Computed values

## Ti2V2GaC3 (P63/mmc)
r²SCAN results
net magnetic moment μ: 0.00 μ_B/atom

## tetragonal HgBeTe2 (P-4m2), (210)-oriented surface
r²SCAN+rVV10 results
surface energy σ: 0.40 J m-2

## orthorhombic CaYGaO4 (Pnma)
HSE results
volume per atom: 12.0 Å3/atom

## rhombohedral B2SeS (R3m), gap: HSE06, wavelength: 589, thickness: 500
r²SCAN with independent particles and HSE06's gap, at long wavelengths results
independent-particle refractive index in the long-wavelength limit: 2.52
Δn(ω→0) in the IPA: 0.409

## hexagonal Ni3In2Ge (P6/mmm)
r²SCAN results
volume per atom: 16.1 Å3/atom

## triclinic BiAsO3 (P-1), germanium on the arsenic site (Ge_As)
the study of a defect (r²SCAN, against HSE06's band edges) results
formation energy of the dopant with the Fermi level at midgap: 1.09 eV

## tetragonal Ba2PdH4 (I4/mmm), neutral missing barium atom (v_Ba), under barium-rich conditions
r²SCAN+rVV10 results
formation enthalpy: 3.79 eV

## tetragonal Fe5As2Te2 (P42/m)
r²SCAN results
theoretical E_gap: 0.00 eV

## hexagonal HfTi3N4 (P63/mmc), (10-10)-oriented surface
r²SCAN results
r²SCAN ΔE_ads(H): -1.02 eV
r²SCAN ΔE_ads(S): -3.06 eV
E_ads(H) − E_ads(S) (r2SCAN): 2.04 eV

## Mg6SbAsN2 (Pmma)
r²SCAN+rVV10 results
net magnetic moment μ: 0.00 μ_B/atom

## tetragonal CaMgCd2Te4 (I-4), (110)-oriented surface
r²SCAN results
surface energy σ: 0.32 J m-2

## cubic Sc3Cu2Ga (Fd-3m)
r²SCAN results
net magnetic moment μ: 0.00 μ_B/atom

## hexagonal K3Au4Te4 (P63/mmc), neutral missing potassium atom (v_K)
r²SCAN results
change in net magnetic moment per vacancy: 0.00 Bohr magnetons

## orthorhombic MgNi2O3(O2) (Cmcm)
r²SCAN results
volumetric mass density: 3.61 g/cm3
energy relative to competing phases: 232 meV per atom
atomisation energy per atom: 4.36 eV atom⁻¹
DOS(EF): 0.39 per eV per atom

## hafnon (hafnium silicate)
r²SCAN+rVV10 results
shear modulus G: 116 GPa
Young's modulus E: 299 GPa
measured: Young's modulus 297 GPa (powder, nanoindentation)

## trigonal NaSc2B3 (P-3m1)
r²SCAN+rVV10 results
volumetric mass density: 2.79 g/cm3
energy relative to competing phases: 72 meV per atom
atomisation energy per atom: 5.36 eV atom⁻¹
DOS(EF): 0.46 per eV per atom

## cubic LuTaOs2 (Fm-3m)
r²SCAN+rVV10 results
K0: 241 GPa

## Y2GeO5 (C2/c)
an optimally tuned hybrid with spin-orbit coupling results
theoretical E_gap: 6.88 eV

## monoclinic SbS2 (C2/m)
r²SCAN+rVV10 results
E_exf per unit area: 22.0 meV/Å²
exfoliation energy without dispersion correction: 7.6 meV/Å²

## MnAlReO7 (P-3)
r²SCAN+U+rVV10 results
K0: 74 GPa

## Ni2Cu2Zn3Sn (Pn-3m)
r²SCAN results
volume per atom: 13.1 Å3/atom

## hexagonal W3Mo2N6 (P63/mcm)
r²SCAN results
volume per atom: 10.5 Å3/atom

## orthorhombic aluminum phosphide (Pbca), magnesium on the aluminum site (Mg_Al)
the study of a defect (r²SCAN, against HSE06's band edges, with one trapped carrier's self-interaction removed) results
defect formation energy (DFE) with EF at the center of the band gap, under defect-favoring growth conditions: 0.45 eV

## cubic TiRuTe (F-43m), (110)-oriented surface
r²SCAN results
remark: on (110), C next to Ru and Ti, H to Ru
ΔE‡_diss(CH4*, r²SCAN): 0.65 eV
CH4 dissociation TS energy (r2SCAN): 0.42 eV

## monoclinic barium tellurite (P21/m)
r²SCAN results
shear modulus G: 23 GPa
Young's modulus E: 60 GPa

## rhombohedral Sr5Pt2Ag2Sb4Cl2 (R-3m)
r²SCAN results
volumetric mass density: 6.33 g/cm3
energy relative to competing phases: 33 meV per atom
atomisation energy per atom: 3.92 eV atom⁻¹
DOS(EF): 0.39 per eV per atom

## tetragonal CsCu2NbSe2S2 (P-4)
r²SCAN+rVV10 results
volume per atom: 30.3 Å3/atom

## orthorhombic MgRh2IrGaGe (Pnma), (001)-oriented surface
r²SCAN results
r2SCAN molecular adsorption energy of H2O: -0.79 eV

## trigonal NaLi2In4Rh5F30 (P-3)
r²SCAN, with faces that a learned potential relaxed and DFT didn't results
E_f (5 nm NP, from slabs relaxed by MLIP, not DFT): -2.274 eV atom⁻¹

## tetragonal Ti2V3Ru2Cd3 (P4/mmm)
r²SCAN results
volumetric mass density: 8.09 g/cm3
energy relative to competing phases: 88 meV per atom
atomisation energy per atom: 4.17 eV atom⁻¹
DOS(EF): 0.74 per eV per atom

## Hf2Ta4Rh7Sb6As (P1), (01-1) surface
r²SCAN results
remark: may be polar
surface energy σ: 1.78 J m-2

## tetragonal Ti2Ru4AlSi (P4/mmm), (112)-oriented surface
r²SCAN results
surface energy σ: 2.58 J m-2